{"formula": "C6H9BF3NO", "sg": "P2_1/c", "xc": "r2SCAN+D3(BJ)", "atomic volume [Å^3/atom]": 8.8, "observed": "volume 9.22 Å³/atom (98 K, diffraction)"}
{"formula": "Mo2RhAl", "sg": "P4/mmm", "xc": "DFT (PBEsol)", "remark": "without LO-TO splitting", "highest optical phonon frequency at Γ [cm⁻¹]": 365}
{"formula": "NiPd5", "sg": "C2/m", "case": "lattice fixed to that of PtPd5", "xc": "r2SCAN meta-GGA", "maximum site-projected spin moment [Bohr magnetons]": 1.154}
{"formula": "LaCrO4", "sg": "I41/a", "xc": "r2SCAN meta-GGA", "enthalpy of formation [eV/atom]": -2.80}
{"formula": "ordered As2Te1.5S1.5", "sg": "Cm", "case": "(001) in-plane biaxial strain of -1.2%", "xc": "HSE06+D3", "remark": "doubtful", "effective mass of electrons [m_e]": 0.27}
{"formula": "HI3", "sg": "P2_1/m", "case": "under an applied pressure of 3 GPa", "xc": "HSE06+D3", "maximum first-shell bond length around iodine [Å]": 2.884, "relative volume change [%]": -27.68}
{"formula": "CaPtSi3", "sg": "Cmmm", "xc": "TM", "mean density of states in a window of roughly ±0.2 eV centred on EF [states/eV per atom]": 0.326}
{"formula": "Zr2WAl2", "sg": "P4/mbm", "xc": "DFT (PBEsol)", "calculated band gap [eV]": 0.00}
{"formula": "TaMoN2", "sg": "Pmma", "xc": "DFT (PBEsol)", "atomic volume [Å^3/atom]": 10.1}
{"formula": "RbH3Cu2S2O10", "sg": "C2/m", "case": "lattice fixed to that of KH3Cu2S2O10", "xc": "HSE06 hybrid DFT", "calculated band gap [eV]": 3.91}
{"formula": "Sc6CuAuAl4", "sg": "I4/mmm", "xc": "HSEsol", "atomic volume [Å^3/atom]": 18.6}
{"formula": "Ba2NiN2", "sg": "I4/mmm", "xc": "HSE06 hybrid DFT", "maximum site-projected spin moment [Bohr magnetons]": 1.182}
{"formula": "Sc4RhCo3", "sg": "P4/mmm", "xc": "PBEsol+SOC", "mean density of states in a window of roughly ±0.2 eV centred on EF [states/eV per atom]": 0.489}
{"formula": "MnNiS2", "sg": "P-4m2", "xc": "rev-vdW-DF2", "atomic volume [Å^3/atom]": 16.1}
{"formula": "Ta3C2", "sg": "Cmcm", "xc": "SevenNet-l3i5 (machine-learned potential)", "wavenumber of the lowest-lying optical phonon at the Brillouin zone centre (negative if imaginary) [cm⁻¹]": -147.0}
{"formula": "C6H18SSi2", "sg": "C2/c", "case": "at 6 GPa", "xc": "EV93", "remark": "doubtful", "direction-averaged hole mass mh (harmonic mean) [m_e]": 3.381}
{"formula": "HfMo2Mn", "sg": "F-43m", "xc": "PET-OMat-S (machine-learned potential)", "Voigt–Reuss–Hill shear modulus [GPa]": 68.54, "modulus of elasticity (Hill average) [GPa]": 183.7, "elastic constant C11 [GPa]": 330.0, "elastic constant C12 [GPa]": 122.3, "elastic constant C44 [GPa]": 51.58, "Voigt-Reuss-Hill Poisson ratio ν_VRH": 0.340}
{"formula": "Ti4ZnRh", "sg": "P4/nmm", "case": "under an applied pressure of 16 GPa", "xc": "r2SCAN meta-GGA", "relative volume change [%]": -8.776}
{"formula": "Al6Te2S", "sg": "C2/m", "xc": "PET-OMat-S (machine-learned potential)", "wavenumber of the lowest-lying optical phonon at the Brillouin zone centre (negative if imaginary) [cm⁻¹]": -68.27}
{"formula": "Ti2MnIn", "sg": "P4/mmm", "xc": "DFT (PBEsol)", "enthalpy of formation [eV/atom]": -0.28}
{"formula": "Co6AgAl2", "sg": "Fmmm", "xc": "HSE06 hybrid DFT", "remark": "doubtful: it relaxed to a cell whose proportions differ from the given one's by over 8%", "calculated band gap [eV]": 0.00}
{"formula": "CsCdCl2Br", "sg": "P4/mmm", "xc": "HSE06 hybrid DFT", "atomic volume [Å^3/atom]": 31.2}
{"formula": "MgHf3N4", "sg": "Pm-3m", "xc": "HISS+SOC", "calculated band gap [eV]": 0.00}
{"formula": "Sr4Se3", "sg": "R-3m", "case": "lattice fixed to that of Ca4Se3", "xc": "r2SCAN+D3(BJ)", "⟨dNN⟩ [Å]": 2.953, "mean distance between the Sr site and its first-shell neighbors [Å]": 2.958}
{"formula": "CaO6Br2", "sg": "C2/c", "xc": "AM05", "atomic volume [Å^3/atom]": 14.6}
{"formula": "KBaP", "sg": "F-43m", "xc": "SOGGA", "Voigt-Reuss-Hill Poisson ratio ν_VRH": 0.300, "longitudinal sound speed in the polycrystalline material [km s⁻¹]": 3.643, "polycrystalline transverse sound velocity [km s⁻¹]": 1.947, "Debye temperature from elastic wave velocities [K]": 197.3}
{"formula": "V3Cr2", "sg": "R-3m", "xc": "SevenNet-l3i5 (machine-learned potential)", "elastic constant C44 [GPa]": 44.46, "Voigt-Reuss-Hill Poisson ratio ν_VRH": 0.404, "longitudinal sound speed in the polycrystalline material [km s⁻¹]": 6.380, "polycrystalline transverse sound velocity [km s⁻¹]": 2.564, "Debye temperature from elastic wave velocities [K]": 371.7}
{"formula": "ScYAl2O6", "sg": "P-3m1", "xc": "DFT (PBEsol)", "elastic constant C13 [GPa]": 151.6, "elastic constant C33 [GPa]": 295.2, "elastic constant C44 [GPa]": 133.4, "Voigt-Reuss-Hill Poisson ratio ν_VRH": 0.292, "longitudinal sound speed in the polycrystalline material [km s⁻¹]": 8.651, "polycrystalline transverse sound velocity [km s⁻¹]": 4.692}
{"formula": "GaBN2", "sg": "P3m1", "xc": "rMS-RPBEl", "atomic volume [Å^3/atom]": 8.7}
{"formula": "Si", "sg": "Pm-3n", "xc": "OFR2", "atomic volume [Å^3/atom]": 14.6, "observed": "Si (Fd-3m): volume 20.02 Å³/atom (298 K, diffraction)"}
{"formula": "VMn2GaO6", "sg": "R3", "case": "(0001) in-plane biaxial strain of -0.8%", "xc": "MACE-MPA-0 (machine-learned potential)", "strain energy per atom [meV/atom]": 1.296, "average of the two in-plane principal stresses (tension taken as positive) [GPa]": -2.427}
{"formula": "Co7Ni", "sg": "I4/mmm", "xc": "DFT (PBEsol)", "remark": "doubtful: it relaxed to a cell whose proportions differ from the given one's by over 8%", "atomic volume [Å^3/atom]": 10.5}